DFT results

Calculations on fcc Ni with DFT (LDA) yield an elastic Debye temperature of 532.8 K. When it is measured, the Debye temperature is 375 K (fcc).

With DFT-PBEsol, we obtain for KInCl₃ (R3) an elastic Debye temperature of 156.9 K.

With DFT-PBEsol, we obtain for La₃Pd₄Cd₄ (Immm) an elastic Debye temperature of 182.6 K.

Calculations on K₂CdSi (Cmcm) with DFT-r2SCAN yield an elastic Debye temperature of 199.2 K.

Calculations on La₃S₄ (Cmmm) with DFT-PBEsol yield an elastic Debye temperature of 278.4 K. In the lab, La3S4 (I-43d) shows a Debye temperature of 227 K (calorimetric, low-temperature heat capacity).

Calculations on Ca₂HgO₃ (Immm) with DFT-PBEsol yield an elastic Debye temperature of 307.0 K.

With DFT-PBEsol, we obtain for La8Bi2Te4SeS (C2/m) an elastic Debye temperature of 218.6 K.

With DFT-r2SCAN, we obtain for Mg₂CrN₃ (C2/c) an elastic Debye temperature of 690.9 K.

Calculations on YInHf₂O₇ (Imma) (in the YInIr₂O₇ lattice) with DFT-PBEsol yield an elastic Debye temperature of 484.4 K.

Calculations on Ta₅V₃N₆ (C2/m) with DFT-PBEsol yield an elastic Debye temperature of 545.6 K.

With DFT-PBEsol, we obtain for Li₇In (P1̄) an elastic Debye temperature of 291.8 K.

Calculations on CrRu₅Si₄ (P4/mmm) with DFT-r2SCAN (remark: not the ground state) yield an elastic Debye temperature of 523.0 K.